First-principles data

Compound & Space group & Theory & Remark & Formation energy from the elements [eV per atom] & measured \\
\hline
NaLiNb2O6 & R3, #146 & SevenNet-0 (machine-learned potential) & - & -2.47 & - \\
Ge3Si5 & P3m1 & DFT (PBE) & - & 0.03 & - \\
InAlAsP & P3m1, #156 & DFT-LDA & - & -0.37 & - \\
W3MoGe2Si6 & C2/m, #12 & r2SCAN meta-GGA & doubtful: it includes the strain energy of another functional's geometry & -0.22 & - \\
CaPb2Zr3O9 & Amm2 & DFT (PBE) & - & -2.71 & - \\
SbNbO4 & P21/c & DFT (PBE) & doubtful: it includes the strain energy of another functional's geometry & -2.03 & - \\
PbMo3C2Ge2 & Cmm2, #35 & DFT (PBEsol) & doubtful: it includes the strain energy of another functional's geometry & 0.71 & - \\
HfGeTi2Se8 & Pmm2, #25 & rVV10 & - & -0.76 & - \\
TiNbCo4Al2 & P4/mmm, #123 & DFT (PBE) & - & -0.53 & - \\
Sr3PbV2O9 & P-62c, #190 & PBE+U & - & -2.69 & - \\
Mn6NiAlC2 & P4/mmm, #123 & DFT (PBE) & doubtful: it includes the strain energy of another functional's geometry & -0.07 & - \\
HgZn2SeTe2 & P3m1 & rSCAN & doubtful: it includes the strain energy of another functional's geometry & -0.48 & - \\
Ba3ZrTi2Se9 & P4mm, #99 & rSCAN & doubtful: it includes the strain energy of another functional's geometry & -1.71 & - \\
barium disilicide & P6/mmm, #191 & r2SCAN meta-GGA & - & -0.38 & BaSi2 (Pnma): formation enthalpy -140 kJ/mol (powder, Knudsen effusion vapour pressures) \\
Pb5STe4 & I4/mmm, #139 & r2SCAN meta-GGA & doubtful: it includes the strain energy of another functional's geometry & -0.52 & - \\
HfZrO4 & C2/m & r2SCAN meta-GGA & - & -3.83 & - \\